With revPBE, we obtain for orthorhombic ZnSb (space group Pbca) an E_f of -0.04 eV per atom. When it is measured, the formation enthalpy is -3.6 kcal/mol (298 K). Calculations on zinc-blende HgSe with optB88-vdW yield an isotropic modulus of rigidity of 11.4 GPa, an E (polycrystalline average) of 31.4 GPa, a polycrystalline Poisson's ratio ν of 0.383, an elastic stiffness constant C11 of 52.2 GPa, an elastic stiffness constant C12 of 40.9 GPa and an elastic stiffness constant C13 of 40.9 GPa. In experiments on it, the shear modulus is 14.8 GPa (isotropic average of measured elastic constants), the Poisson's ratio is 0.361 (isotropic average of measured elastic constants), the C11 is 59.5 GPa (single crystal, 298 K) and the C12 is 44 GPa (300 K). Calculations on zinc-blende GaSb (space group F4̄3m) with r2SCAN+rVV10 yield a longitudinal velocity of sound of 4.28 km s⁻¹, a speed of sound (shear) of 2.50 km s⁻¹ and a ΘD of 268 K. Experiment gives GaSb (F-43m) a longitudinal speed of sound of 4.26 km/s (298 K), a transverse speed of sound of 2.52 km/s and a Debye temperature of 270 K (zincblende, 80 K, calorimetric, specific heat). With r2SCAN, we obtain for PrLuSe₃ (space group Cmcm) a volume of 26.4 Å^3/atom. Measurements on it find a volume of 25.67 Å³/atom (193 K, diffraction). Calculations on CdCr₂Se₄ spinel with revPBE+D3 (remark: D3 may have made this false; of the electrons alone, at long wavelengths) yield a n of 3.50 and a double refraction of 0.000. As measured, it has a refractive index of 3.02 (spinel, 298 K). With rev-vdW-DF2, we obtain for rock-salt YbSe (space group Fm-3m) an elastic stiffness constant C33 of 150 GPa, an elastic stiffness constant C44 of 29.4 GPa and an elastic stiffness constant C66 of 29.4 GPa. With r2SCAN, we obtain for zircon-type LuVO4 (space group I41/amd) a cohesive energy of 6.61 eV per atom. Calculations on Cr2(SO4)3 (space group R-3) with B3LYP (remark: in its own antiferromagnetic order) yield a net magnetic moment μ of 0.00 μ_B/atom.